- Sc3BiSe4TeS (Cm): r²SCAN+rVV10 hole mass (harmonic mean over directions) 0.764 m_e, energy of mixing from Bi4Se4TeS and Sc4Se4TeS in the C2/m structure 8.893 meV/atom
- Ag3Zn3Ga2 (C2/m): PBEsol density of states within about 0.2 eV of the Fermi level 0.272 states/eV per atom
- NaMoF6 (Fm-3m), (001) surface, 4.2 Å film: r²SCAN+rVV10 magnetic moment 0.12 μB per atom
- Mo6PtNi (P4/mmm), V substituting for Mo (next to 8 Mo and 4 Ni), 1 in 24: PBEsol density of states within about 0.4 eV of the Fermi level 0.917 states/eV per atom
- Co3GaC (Pm-3m), Si replacing Ga, substitution level 1/7: PBEsol substitution energy -0.04 eV
- wurtzite zinc sulphide, Cr replacing Zn, dopant: Cr, 25%: PBEsol theoretical gap between filled and empty levels 0.000 eV
- MoZnInF6 (P312), neutral F vacancy, vs. pure elements, 27 atoms/cell: r²SCAN formation energy 5.30 eV
- NbW2MoB4 (Amm2), C replacing B (site 1 of 3), substitution level 1/12: r²SCAN density of states within about 0.4 eV of the Fermi level 0.369 states/eV per atom
- Ba2HgS3 (Pnma): HSE06 theoretical widest gap near the Fermi level 2.357 eV, theoretical gap between filled and empty levels 2.357 eV
- CaCuSi2 (Cmcm): HISS density of states within about 0.4 eV of the Fermi level 0.210 states/eV per atom
- (110) Mg4MnPd5 surface (P4/mmm), 4.3 Å thick layer: HSE12s (remark: not the ground state; doubtful) density of states within about 0.2 eV of the Fermi level 0.294 states/eV per atom
- In3BiSe (P2_1/m): PET-MAD-S 1.6 (machine-learned potential) volume 31.2 Å³ per atom
- (001) zinc metasilicate surface (Pnma), 9.6 Å thick layer: r²SCAN+rVV10 ionization energy 7.12 eV
- Mg3BN3 (P63/mmc), Se substituting for B, 1 in 8: CAM-B3LYP (remark: doubtful) theoretical widest gap near the Fermi level 4.469 eV
- MgHg3STe3 (Pm): HSE06 hole mass (harmonic mean over directions) 0.295 m_e
- lead metastannate (C2/m): revTPSS onset of strong absorption (10 per μm) 2.889 eV, reflectance at 589 nm 19.20 %, refractive index at 589 nm 2.560, extinction coefficient at 589 nm 0.002, refractive index at 193 nm 2.118, extinction coefficient at 193 nm 1.307
- CoGaSn (Ima2): PBEsol formation energy -0.18 eV per atom
- In4Sn5 (I4/mmm), Pb replacing Sn (next to 8 In and 4 Sn), substitution level 1/15: optB88-vdW (remark: doubtful: it includes the strain energy of another functional's geometry) substitution energy -0.03 eV
- NaAlSe2 (I-42d): PBEsol volume 25.8 Å³ per atom; vs experiment: NaAlSe2 (C2/c): volume = 24.88 Å³/atom (diffraction)
- (110) Ba3Ga4Si2 surface (C2/m), 8.1 Å thick layer: r²SCAN work function 3.21 eV
- (010) La5PAs4 surface (Immm), 12.2 Å thick layer: rev-vdW-DF2 work function 3.93 eV
- (010) Pd5Se surface (C2/m), 4.3 Å thick layer: vdW-DF2 density of states within about 0.2 eV of the Fermi level 0.933 states/eV per atom
- CaAuP (P6_3/mmc), Sn replacing P, substitution level 1/8: MS2 (remark: doubtful) net spin moment of the cell 0.469 μB, largest spin moment on one atom 0.071 μB
- orthorhombic ZnSiN2 (Pna21), Sb substituting for N (site 2 of 2), 1 in 16: r²SCAN theoretical widest gap near the Fermi level 1.945 eV, theoretical gap between filled and empty levels 1.945 eV